Q: What does MACE-MPA-0 (machine-learned potential) give for Ag6 O8 S1 Si1 (I41/amd, #141)?
A: The volume per atom is 14.3 A^3/atom.
In the lab, it shows a volume of 13.75 Å³/atom (diffraction).

Task: estimate the r2SCAN+D3(BJ) result for Si1 Te1 (Cmc21, #36).
Answer: volume per atom 28.7 A^3/atom

Task: estimate the PBEsol result for Ag1 Au1 Ca1 S4 Si1 (C2, #5).
Answer: volume per atom 21.3 A^3/atom

Task: estimate the r2SCAN result for Hg1 Na1 P1 S4 (I-4, #82).
Answer: volume per atom 26.8 A^3/atom

Q: What does HSE06 give for Cd4 Se5 Zn1 (I-4, #82)?
A: The volume per atom is 27.7 A^3/atom.

Q: What does PBEsol give for TaNb3C2 (Pmn21)?
A: The volume per atom is 13.7 A^3/atom.

Q: What does PET-OMat-S (machine-learned potential) give for Co5 Mn1 (P4/mmm, #123)?
A: The volume per atom is 10.8 A^3/atom.

Q: What does r2SCAN give for Bi1 S1 Sc2 (C2/m, #12)?
A: The volume per atom is 21.9 A^3/atom.